trigonal Cd$_3$S$_2$Se (#156), (0001) in-plane biaxial strain of -3%
functional: PBE0@PBE
computed bandgap energy: 2.14 eV

orthorhombic Ta$_2$O$_5$ (#59), (100) in-plane biaxial strain of -2%
functional: PBE
computed bandgap energy: 2.15 eV
experiment: unstrained Ta2O5 (phase not stated): band gap = 3.9 eV

tetradymite-type Sb$_2$SeTe$_2$, +3% strain applied along the [11-20] axis
functional: PBE+D3(BJ)
computed bandgap energy: 0.00 eV
experiment: unstrained Sb2SeTe2 (R-3m): band gap = 0.34 eV (296 K, optical transmission)

WTi2SiO8 (Pm), on the lattice of WHf2SiO8
functional: WC
computed bandgap energy: 0.00 eV

Hg6S3Se2Te (P3m1)
functional: HSE03
computed bandgap energy: 0.00 eV

orthorhombic InGaAlP$_3$ (#44), (001) in-plane biaxial strain of +2%
functional: PBE0@PBE
computed bandgap energy: 2.60 eV

rhombohedral LiAc$_4$HgGe$_2$ (#166)
functional: SCAN
computed bandgap energy: 0.00 eV

tetragonal ordered Ca$_{0.5}$Sr$_{0.5}$O$_2$ (#97)
functional: HSE06@PBE
computed bandgap energy: 4.89 eV

ZrSSe, freestanding sheet
functional: HSEsol
computed bandgap energy: 1.28 eV

rhombohedral ordered Sn$_{1.5}$Ge$_{1.5}$N$_4$ (#146), (0001) in-plane biaxial strain of -0.8%
functional: PBE+D3
computed bandgap energy: 0.63 eV

hexagonal SiC (#186)
functional: PBE
computed bandgap energy: 1.97 eV
experiment: SiC (phase not stated): band gap = 3.26 eV

α-cristobalite SiO$_2$ (#92)
functional: B3LYP
computed bandgap energy: 7.53 eV
experiment: SiO2 (phase not stated): band gap = 9.0 eV (300 K)

orthorhombic SrTiO$_3$ (#38)
functional: PBE
computed bandgap energy: 1.94 eV
experiment: SrTiO3 (perovskite): band gap = 3.2 eV (indirect, approximate)

LiNO3 (lithium nitrate) (R-3c)
functional: PW91
computed bandgap energy: 3.03 eV

trigonal Mg$_2$ZnO$_3$ (#164)
functional: PBEsol
computed bandgap energy: 2.20 eV

trigonal Ta$_2$GeC (#156)
functional: PBE
computed bandgap energy: 0.00 eV

Ga6TeSe3S2, sheet
functional: HSE06@PBE
computed bandgap energy: 2.88 eV

orthorhombic CaMg$_3$H$_8$ (#71), at 1.5 gigapascals
functional: r²SCAN0
computed bandgap energy: 4.83 eV

cubic Si$_4$Ge$_3$C (#215), +3% (001) biaxial strain, out-of-plane dimension fixed
functional: GFN1-xTB (tight binding)
computed bandgap energy: 0.00 eV

orthorhombic Cs$_2$S$_3$ (#36), strained +3.6% in shear between [010] and [001]
functional: PW91
computed bandgap energy: 1.32 eV

trigonal CaMg$_2$AsBi (#156)
functional: HSE06@PBE
computed bandgap energy: 1.20 eV

Zn4S3Te (Cm), at 2 GPa
functional: HSE06@PBE
computed bandgap energy: 1.78 eV

rock-salt CsI
functional: HSE06@PBE
computed bandgap energy: 4.94 eV
experiment: CsI (Pm-3m): band gap = 6.4 eV

tetragonal LaCuOSe (#129), +1% strain applied along the [100] axis
functional: HSE06
computed bandgap energy: 2.66 eV
experiment: unstrained LaCuOSe (tetragonal, P4/nmm): band gap = 2.82 eV (direct)